DFT results

delafossite cuprous aluminate [R-3m, No. 166], +1% isotropic strain within the (10-10) plane by r²SCAN+rVV10 => volume 10.0 Å^3/atom; vs experiment: unstrained CuAlO2 (R-3m): volume 10.04 Å³/atom (diffraction)
AgAuSn8 [C222, No. 21] by PBEsol => volume 24.9 Å^3/atom
LaPtPb3 [I4mm, No. 107] by r2SCAN => volume 28.7 Å^3/atom
TiTa3Si2 [Fmm2] by PET-OMat-S (machine-learned potential) => volume 16.0 Å^3/atom
B3 zinc(II) oxide by LDA => volume 11.2 Å^3/atom; vs experiment: ZnO (P63mc): volume 11.90 Å³/atom (293 K, diffraction)
Ta2TiSnS8 [P-1, No. 2] by r²SCAN+D3(BJ) => volume 20.8 Å^3/atom
TiVSi [P4/nmm, No. 129], under uniaxial strain of -2% in the [100] direction by HSE06 => volume 14.2 Å^3/atom
ScTiIrGa [P4mm, No. 99] by HSE12 => volume 16.5 Å^3/atom
Mg3RhGa2 [Immm, No. 71], under uniaxial strain of +2% in the [100] direction by r²SCAN+SOC => volume 17.9 Å^3/atom
Ge3P4 [P-43m, No. 215] by r²SCAN+D3(BJ) => volume 20.0 Å^3/atom
CaAs2 [P2_1/m, No. 11] by HSEsol => volume 22.3 Å^3/atom
LaLi2InO4 [P-3m1, No. 164] by SevenNet-0 (machine-learned potential) => volume 16.0 Å^3/atom
CdBeZn2S4 [P3m1, No. 156] by TM (remark: doubtful: the cell isn't fully relaxed) => volume 19.3 Å^3/atom
Mg2InN [P6_3/mmc, No. 194] by LDA => volume 16.6 Å^3/atom
CaCu2In [Fm-3m, No. 225] by r2SCAN => volume 18.3 Å^3/atom
MgV2S6 [C2/m, No. 12], -1.5% isotropic strain within the (001) plane by PBEsol => volume 21.8 Å^3/atom
Sc2Zr2FeRuCo2 [I4mm, No. 107] by r²SCAN+rVV10 => volume 15.7 Å^3/atom
BaAg2Si2 [I4/mmm, No. 139] by PBEsol => volume 20.9 Å^3/atom
NaAlSe2 [C2/c, No. 15], -0.8% isotropic strain within the (001) plane by PBEsol => volume 23.8 Å^3/atom
Rb3KI4 [Cmmm, No. 65], -1% isotropic strain within the (001) plane by SCAN+rVV10 => volume 46.8 Å^3/atom
Li2SiSe3 [Cc, No. 9] by r2SCAN => volume 22.9 Å^3/atom
Y6InBiCO [F-43m] by HSE06 => volume 22.6 Å^3/atom
Y2Pt3PdGa2 [P3m1, No. 156] by r2SCAN => volume 18.7 Å^3/atom
SrPdSn2Si [I4mm, No. 107] by MS1 => volume 23.4 Å^3/atom
tin(II) chloride [P2_1/m, No. 11] by r2SCAN => volume 30.5 Å^3/atom; vs experiment: SnCl2 (Pnma): volume 26.49 Å³/atom (diffraction)
Li2CdSiSe3Te [Cm] by PET-OMat-S (machine-learned potential) => volume 26.0 Å^3/atom
AgYTe2 [R3m, No. 160] by HSE03 => volume 37.5 Å^3/atom
Sr2Cu2Al [Immm, No. 71] by PBEsol => volume 23.9 Å^3/atom
Cd2SiGePSbAs2 [P1, No. 1] by PBEsol => volume 24.9 Å^3/atom
RbNaTeI6 [P312, No. 149] by PET-MAD-S 1.6 (machine-learned potential) (remark: doubtful: it relaxed to a cell whose proportions differ from the given one's by over 8%) => volume 49.8 Å^3/atom
AgTlInAlF6 [F-43m, No. 216] by AM05 => volume 15.4 Å^3/atom
Ir2Co4AlGa5 [I4/mmm, No. 139] by r²SCAN+rVV10 => volume 12.3 Å^3/atom